## KNi4Be2As2 (I4/mmm)
r²SCAN results
volume: 15 Å³/atom

## orthorhombic MgSc$_{2}$Si$_{2}$Zn (Immm)
r²SCAN results
volume: 18 Å³/atom

## CaAg4SnTe4 (P2/m)
HSEsol results
volume: 27 Å³/atom

## monoclinic IK$_{3}$P$_{2}$Pd (P2$_{1}$/m)
r2SCAN+rVV10 results
volume: 30 Å³/atom

## tetragonal ClCs$_{2}$IO$_{4}$ (P4/mmm), non-spin-polarized
r²SCAN results
volume: 20 Å³/atom

## triclinic HfO$_{6}$TaY (P$\bar{1}$)
r²SCAN results
volume: 11 Å³/atom

## orthorhombic B$_{4}$SiTiW$_{2}$ (Pmmm)
GGA-PBE results
volume: 10 Å³/atom

## tetragonal Li$_{4}$O$_{5}$Se (I4/m)
r²SCAN results
volume: 8 Å³/atom

## monoclinic FeNiO$_{2}$ (C2/m)
r2SCAN+U+rVV10 results
volume: 10 Å³/atom

## tetragonal ClO$_{3}$Sr$_{2}$V (P4/nmm)
r²SCAN results
volume: 16 Å³/atom

## cubic BIr$_{2}$ (Fm$\bar{3}$m)
r²SCAN results
volume: 12 Å³/atom

## Ba3Hf2Ta2O12 (P-4m2)
r²SCAN results
volume: 14 Å³/atom

## tetragonal As$_{2}$Si (P$\bar{4}$2m)
r2SCAN+rVV10 results
volume: 22 Å³/atom
observed: As2Si (Pa-3): volume = 18.21 Å³/atom (diffraction)

## Ba2MnI2F4 (I4/mmm)
r2SCAN+rVV10 results
volume: 25 Å³/atom

## rhombohedral Ca$_{4}$P$_{2}$Pt (R$\bar{3}$m)
HSE results
volume: 25 Å³/atom

## tetragonal O$_{12}$Si$_{5}$Ti (I$\bar{4}$m2)
r²SCAN results
volume: 21 Å³/atom

## tetragonal B$_{2}$NiRh$_{5}$Sc$_{2}$ (P4/mbm)
r²SCAN results
volume: 13 Å³/atom

## tetragonal Be$_{2}$F$_{6}$Sr (I4/mcm)
GGA-PBE results
volume: 13 Å³/atom

## orthorhombic CrCs$_{2}$O$_{2}$ (Cmcm)
r²SCAN results
volume: 24 Å³/atom

## EuCdSb2 (I4/mmm)
r2SCAN+rVV10 results
volume: 28 Å³/atom

## monoclinic Cl$_{4}$F$_{2}$Rb$_{2}$V (C2/m)
r2SCAN+rVV10 results
volume: 24 Å³/atom

## tetragonal Ba$_{2}$CuLaTe$_{4}$ (I$\bar{4}$2d)
GGA-PBE results
volume: 33 Å³/atom

## EuCuSb (P63/mmc)
r²SCAN results
volume: 25 Å³/atom

## Zn2Al (P-3m1)
r²SCAN results
volume: 15 Å³/atom

## rhombohedral Al$_{5}$RhY$_{3}$ (R3m)
r²SCAN results
volume: 20 Å³/atom

## monoclinic Cl$_{6}$MgRa$_{2}$ (P2$_{1}$/c)
r2SCAN+rVV10 results
volume: 28 Å³/atom

## rhombohedral Bi$_{2}$CaS$_{2}$Te$_{2}$ (R$\bar{3}$m)
rev-vdW-DF2 results
volume: 29 Å³/atom

## double perovskite La$_{2}$NiO$_{6}$Ru
r2SCAN+U results
volume: 12 Å³/atom
observed: volume = 12.28 Å³/atom (diffraction)

## orthorhombic BaO$_{6}$Pb$_{2}$Ra (Imm2)
r²SCAN results
volume: 16 Å³/atom

## rhombohedral Fe$_{3}$MgO$_{6}$ (R3)
r2SCAN+U results
volume: 10 Å³/atom

## CaMnN2 (Fdd2)
r²SCAN results
volume: 13 Å³/atom

## K2NaBiCl6 (Fm-3m)
HSEsol results
volume: 30 Å³/atom